Simulation summary

K2GeH6 (Fm-3m) was studied in r2SCAN meta-GGA (remark: without LO-TO splitting), where its highest zone-center phonon frequency equals 1705 cm⁻¹.
Measurements on NbP (non-centrosymmetric body-centred tetragonal (NbAs type), I41md) find a highest zone-centre phonon of 389.2 cm⁻¹ (single crystal, 300 K, polarized micro-Raman). niobium phosphide (NbP) (Cmcm) was studied in r2SCAN meta-GGA (remark: without LO-TO splitting), where its highest zone-center phonon frequency equals 403 cm⁻¹.
Within HSE06 hybrid DFT, SrGeBr6 (Fm-3m) (remark: without LO-TO splitting) is found to have a highest zone-center phonon frequency of 208 cm⁻¹.
Within GGA-PBEsol, the Rh-Al-Cu compound RhAlCu4 (P4/mmm) (remark: without LO-TO splitting) is found to have a highest zone-center phonon frequency of 313 cm⁻¹.
Within HSE06 hybrid DFT, Co2VSi3 (P-4m2) (remark: without LO-TO splitting) is found to have a highest zone-center phonon frequency of 412 cm⁻¹.
Within HSE06+D3(BJ), 1T-TiS2 (shear strain of +2.25% between the [11-20] and [1-100] directions) (remark: without LO-TO splitting) is found to have a highest zone-center phonon frequency of 415 cm⁻¹.
PbGe9Si2 (P3m1) was studied in PET-MAD-S 1.6 (machine-learned potential) (remark: without LO-TO splitting), where its highest zone-center phonon frequency equals 375 cm⁻¹.
Within r2SCAN meta-GGA, ScCdSbTe (R3m) (remark: without LO-TO splitting) is found to have a highest zone-center phonon frequency of 228 cm⁻¹.